DFT results

With r2SCAN+rVV10, we obtain for La4Be5B11O27F (P1) a ρ of 4.76 g/cm^3, an energy above the lowest-energy combination of other phases of 30 meV atom⁻¹ and an atomization energy per atom of 6.90 eV/atom. Calculations on RbCu2VTe4 (Ama2) with r²SCAN yield a volume of 30.8 A^3/atom. Calculations on La2O2Te (I4/mmm) with DD-r2SCANH with spin-orbit coupling yield a DD-r2SCANH minimum direct gap minus fundamental gap of 0.16 eV. Calculations on La3AlPo6 (Cmc21) with r²SCAN yield an incompressibility of 34 GPa. Calculations on CuCdAuSiTe4 (Pc) with Boltzmann equation in r2SCAN+rVV10 yield an off-diagonal share of the lattice thermal conductivity at 300 K from r2SCAN Boltzmann transport of 28.66 %, a max-to-min anisotropy ratio of the phonon thermal conductivity at 300 K from r²SCAN BTE calculations of 1.37, a lattice thermal conductivity along the least conductive direction at 300 K (BTE, r2SCAN) of 0.37 W/mK and a mean phonon Γ/ω at 300 K (r2SCAN BTE) of 6.45 %. Calculations on HfTiN2 (P4/mmm) (spin-orbit: if heavy) with Eliashberg theory (on r2SCAN's linear response, with PBEsol's spin-orbit correction) yield a superconducting transition temperature from isotropic Eliashberg theory of 15.9 K, an anisotropic Eliashberg Tc (r2SCAN, with any spin-orbit correction) of 17.7 K, an electron-phonon coupling constant of 1.03, an α²F-weighted log-average phonon energy from r2SCAN, including any correction for SOC of 22.9 meV, a Sommerfeld constant from r2SCAN with any spin-orbit coupling correction included of 7.71 mJ/(mol K²) and a r2SCAN London penetration depth λL in the clean limit, including any SOC correction of 36 nm. Calculations on ordered IrSn0.5Ge0.5 (Pmmn) with r²SCAN yield a ρ of 13.62 g/cm^3, an energy above the lowest-energy combination of other phases of 7 meV atom⁻¹, an atomization energy per atom of 5.63 eV/atom and a density of states at the Fermi energy of 0.29 per eV per atom. Calculations on Ti3SnO8 (Immm) with B3LYP yield an electronic part of the relative permittivity (εel) of 5.58, a wavenumber of the lowest optical phonon at the Γ point of -111 cm⁻¹ and a highest Γ-point phonon frequency including LO–TO splitting of 794 cm⁻¹. With r²SCAN, we obtain for the (112) surface of Pb2Bi2Ti4O13 (Imm2) a surface energy per unit area of 0.60 J/m^2. Calculations on Na2AgAl4Si2 (I4/mmm) (spin-orbit: if heavy) with r²SCAN yield a ρph(300 K) along the most conductive axis of 15.62 uOhm cm, a ratio of the resistivity along the least conductive direction to that along the most conductive of 25.82, a phonon contribution to the resistivity at 77 K from Ziman's formula with the r2SCAN functional and any spin-orbit coupling (SOC) correction of 3.43 uOhm cm, a temperature coefficient of the phonon-limited resistivity at 300 K (r2SCAN, with any spin-orbit correction) of 0.376 % per K, an electron Drude lifetime τD at T = 300 K from r2SCAN, with spin–orbit correction if any of 18.4 fs and a plasma frequency (r2SCAN, with any SOC correction) of 3.40 eV. With HSE, we obtain for Pb4Zr3GeO12 (R3m) a volume of 13.7 A^3/atom. With optB86b-vdW, we obtain for PbSn2As2 (R-3m) an E_f of -0.09 eV/atom. Calculations on CaGa2As2 (R-3m) with r2SCAN+rVV10 yield a calculated Eg of 0.18 eV. Calculations on Ca2V2O7 (P-1) with HSE yield a calculated minimum vertical gap between the valence and conduction bands of 4.71 eV, a ρ of 3.34 g/cm^3 and an energy above the lowest-energy combination of other phases of -38 meV atom⁻¹. Experiment gives it a band gap of 2.67 eV (powder, UV-visible absorption edge). With r2SCAN, from the Fermi surface, we obtain for PbP (Pmma) an average Drude plasma frequency of 5.44 eV. With r2SCAN+U, we obtain for CaCuO2 (Cmmm) a max. atomic moment of 0.58 μ_B, a saturation magnetic polarisation Js of 0.00 T and an energy gain of the FM state over the most stable alternative spin configuration of -122 meV per magnetic atom. In the lab, CaCuO2 (P4/mmm) shows an ordered moment of 0.51 μB (for Cu). Calculations on Ta3CuAl2C (Fd-3m) with r²SCAN yield a volume of 14.1 A^3/atom. With HSE, we obtain for LiCuO2 (C2/m) a calculated Eg of 2.32 eV. Calculations on Ti5Re8Cu (P4/mmm) with Meep, on r2SCAN yield a wire-grid polarizer extinction ratio at 365 nm of 46.7 dB and an optical transmission through the wire-grid polarizer (WGP) at 365 nm of 60 %. With r2SCAN+rVV10, we obtain for cadmium polonide (F-43m) a ρ of 7.08 g/cm^3, an energy above the lowest-energy combination of other phases of -179 meV atom⁻¹, an atomization energy per atom of 2.19 eV/atom and a density of states at the Fermi energy of 0.00 per eV per atom. In experiments on it, the density is 7.2 g/cm³ (sphalerite). With HSE, we obtain for ordered InSe0.25S0.75 (Pm) a calculated Eg of 1.63 eV. Calculations on ZnAl2GeN4 (I-42m) (temperature: 300) with Boltzmann equation in r2SCAN yield an avg. lattice thermal conductivity (LTC) at 300 K with the r2SCAN meta-GGA of 80.6 W/mK, a lattice thermal conductivity along the least conductive direction at 300 K (BTE, r2SCAN) of 75.83 W/mK, a max-to-min anisotropy ratio of the phonon thermal conductivity at 300 K from r²SCAN BTE calculations of 1.09, a mean phonon Γ/ω at 300 K (r2SCAN BTE) of 0.43 % and an off-diagonal share of the lattice thermal conductivity at 300 K from r2SCAN Boltzmann transport of 0.22 %. With r2SCAN+U, we obtain for scandium orthotantalate (Cmmm) a volume of 11.9 A^3/atom. Calculations on alpha-dimagnesium silicate with HSE yield a calculated minimum vertical gap between the valence and conduction bands of 6.78 eV. Measurements on Mg2SiO4 (Pnma) find a band gap of 8.4 eV (forsterite, single crystal). With r2SCAN+U, we obtain for Ba3Cu2O5 (Immm) an E_f of -2.09 eV/atom. Calculations on IrGe2 (Fm-3m) with r2SCAN+rVV10, from the Fermi surface yield an average Drude plasma frequency of 6.37 eV. With r²SCAN, we obtain for lithium metaborate (Pna2_1) an incompressibility of 169 GPa. With r²SCAN, we obtain for Zn3HfNbN5 (P2_1) an E_f of -0.82 eV/atom. Calculations on ordered Mg0.2Zn0.8O (P3m1) with r²SCAN yield a ρ of 5.14 g/cm^3, an energy above the lowest-energy combination of other phases of 22 meV atom⁻¹ and an atomization energy per atom of 4.06 eV/atom. Calculations on tungstia (P6_3) (temperature: 300) with Boltzmann equation in the hybrid HSE06 yield a direction-averaged lattice thermal conductivity κ_lat at 300 K from the HSE06 phonon BTE of 8.03 W/mK, a HSE06 lattice thermal conductivity along the least conductive direction at 300 K of 6.94 W/mK, a ratio of the largest to the smallest principal lattice thermal conductivity at 300 K calculated with the HSE06 hybrid functional of 1.5, a mode-averaged phonon linewidth normalized by frequency at 300 K with the HSE06 hybrid functional of 1.6 % and a fractional contribution of the wave-like channel to κph at T = 300 K (BTE, HSE06 force constants) of 7.46 %. With r²SCAN, we obtain for the (100) surface of Zn2BeTe3 (Imm2) an ionisation energy of 5.46 eV. With r²SCAN, we obtain for Fe5Co7Si4 (P-43m) a max. atomic moment of 3.00 μ_B, a saturation magnetic polarisation Js of 1.54 T, an abs(P(EF)) of 100 % and an energy gain of the FM state over the most stable alternative spin configuration of 249 meV per magnetic atom.